Calculated properties

Ca2ZrTiO6 in P4/mmm was studied in PBE+U (remark: doubtful), where its direction-averaged hole mass mh (harmonic mean) equals 1.429 m_0.

TaWS2Se2 in P-6m2 (+3% biaxial strain in the (0001) plane) was studied in r2SCAN+D3(BJ), where its perpendicular strain ε⊥ along the (0001) normal equals -0.914 %.

Within PET-OMat-S (machine-learned potential), SnGeTe₂ in Cm (+1.5% (001) biaxial strain) is found to have a mean atomic volume of 31.3 Å3/atom.

Within rigid-ion Morse (force field), ZrSi₂O₆ in C222 (ε_[010] = -3%, uniaxial) is found to have a strain energy per atom of 2.723 meV per atom and a stress along the uniaxial loading direction (positive for tension) of -1.543 GPa.

NaBiSn2O6 in P4mm (at 1.5 GPa) was studied in MACE-MPA-0 (machine-learned potential), where its mean atomic volume equals 13.8 Å3/atom.

Experimentally, SbFeO2F2 (C2/c) has a volume of 13.15 Å³/atom (293 K, diffraction). SbFeO2F2 in C2/c was studied in r²SCAN, where its mean atomic volume equals 13.1 Å3/atom.

Experimentally, Ga2O3 (C2/m) at ambient pressure has a volume of 10.44 Å³/atom (273 K, diffraction). alpha-Ga₂O₃ (under 3 GPa pressure) was studied in GFN1-xTB (tight binding), where its mean atomic volume equals 10.2 Å3/atom.

AlGaNP in P3m1 was studied in GGA-PBEsol, where its mean atomic volume equals 15.4 Å3/atom.